Computed values

We ran rev-vdW-DF2 on tetragonal Ta$_3$In in No. 123 and found that its stiffness matrix element C13 is 118.7 GPa, its stiffness matrix element C33 is 202.3 GPa, its stiffness matrix element C44 is 99.25 GPa, its VRH Poisson's ratio is 0.293, its polycrystalline longitudinal elastic wave velocity v$_l$ is 4.231 km s⁻¹ and its polycrystalline transverse sound velocity is 2.290 km s⁻¹.
We ran r2SCAN on rhombohedral ZnAlAsS in No. 160 (-3.6% biaxial strain in the (0001) plane) and found that its E$_{strained}$ − E$_{unstrained}$ is 30.45 meV/atom and its mean biaxial stress (tension positive) is -6.573 GPa.
We ran r2SCAN on monoclinic AlGaSTe$_2$ in No. 9 and found that its average high-frequency dielectric constant is 6.768 and its n$_{avg}$ (long-wavelength limit, mean over directions) is 2.601.
When trigonal ordered MgS$_{0.25}$Se$_{0.25}$Te$_{0.5}$ in No. 156 is calculated with PET-OMAD-S (machine-learned potential), the stiffness matrix element C44 is 11.14 GPa, the VRH Poisson's ratio is 0.362, the polycrystalline longitudinal elastic wave velocity v$_l$ is 4.125 km s⁻¹, the polycrystalline transverse sound velocity is 1.916 km s⁻¹ and the Θ$_D$ (elastic) is 210.2 K.
We ran r2SCAN on orthorhombic ordered Sn$_{0.25}$Si$_{0.75}$ in No. 31 and found that its ΔE$_f$ is 0.11 eV atom⁻¹.
We ran PET-MAD-S 1.6 (machine-learned potential) on trigonal CaAg$_2$Se$_2$ in No. 164 and found that its bulk elastic modulus is 55 GPa.
We ran revM06 on monoclinic BaPbZnO$_2$Br$_2$ in No. 8 and found that its theoretical lowest direct band-gap energy E$_{dir}$ is 5.645 eV.
When AcSCl in F-43m (-1% biaxial strain in the (111) plane) is calculated with PET-OMat-S (machine-learned potential), the lowest optical phonon frequency at Γ (imaginary shown as negative) is 142.6 cm⁻¹.
We ran r2SCAN+D3(BJ) on Cu2VTeS3 in Cm (+0.75% biaxial strain in the (001) plane) (remark: without LO-TO splitting) and found that its highest-frequency Γ mode without LO–TO splitting is 472 cm⁻¹.
We ran r2SCAN on AgCu2Ti in I-4m2 and found that its ρλ figure of merit for basal-plane transport is 9.278 10⁻¹⁶ Ω m² and its product of resistivity and electron mean free path along the c direction is 20.76 10⁻¹⁶ Ω m².
We ran SG4 on AgGa3 in P4/mmm and found that its lowest optical phonon frequency at Γ (imaginary shown as negative) is 30.84 cm⁻¹.
When orthorhombic ordered Ta$_{1.5}$Nb$_{0.5}$W$_3$Ti in No. 71 is calculated with PET-OMat-S (machine-learned potential) (remark: without LO-TO splitting), the highest-frequency Γ mode without LO–TO splitting is 260 cm⁻¹.
When rhombohedral ordered MgSi$_{0.5}$Ge$_{0.5}$O$_3$ in No. 146 is calculated with PBEsol, the atomic volume is 9.3 Å3/atom.
We ran r2SCAN+rVV10 on hexagonal tungsten telluride (WTe$_2$) in No. 187 and found that its theoretical energy gap is 1.13 eV. In experiments on WTe2 (1T', 6-layer polytype), the band gap is 0.06 eV (quantum spin Hall monolayer on bilayer graphene/6H-SiC, scanning tunneling spectroscopy).
When rhombohedral perovskite potassium niobium oxide (+0.75% uniaxial strain along [1-100]) is calculated with HSEsol (remark: doubtful: the cells may differ in a second way, such as a distortion that only some of them made, so their differences needn't come from the stated change), the theoretical lowest direct band-gap energy E$_{dir}$ is 4.557 eV.
We ran PBEsol on cadmium telluride (CdTe) and found that its atomic volume is 34.2 Å3/atom. When CdTe (F-43m) is measured, the volume is 34.01 Å³/atom (diffraction).
When tetragonal ScV$_2$Ga$_4$ in No. 139 is calculated with HSE06, the theoretical energy gap is 0.00 eV.
When trigonal ScHf$_3$O$_2$S$_2$ in No. 156 is calculated with HSE06, the atomic volume is 14.1 Å3/atom.
We ran MACE-MPA-0 (machine-learned potential) on In4AlAs3Sb2 in R3m (remark: without LO-TO splitting) and found that its highest-frequency Γ mode without LO–TO splitting is 274 cm⁻¹.
When orthorhombic Ca$_2$Pt$_2$Ga in No. 71 is calculated with PBEsol, the ρ(300 K) is 17.4 μΩ cm.
We ran rVV10 on monoclinic CaZn$_2$Ge$_2$ in No. 12 (on the lattice of SrZn2Ge2) and found that its theoretical energy gap is 0.00 eV.
We ran LDA on Cs2AlVTe4 in C2 and found that its largest local magnetic moment (spin contribution) is 1.883 μB.
We ran rev-vdW-DF2 on BN in P-6m2 and found that its atomic volume is 8.9 Å3/atom. In the lab, BN (F-43m) shows a volume of 5.91 Å³/atom (diffraction).
We ran PBEsol on tetragonal ordered BeSe$_{0.5}$Te$_{0.5}$ in No. 122 and found that its static dielectric constant ε$_0$ is 8.3.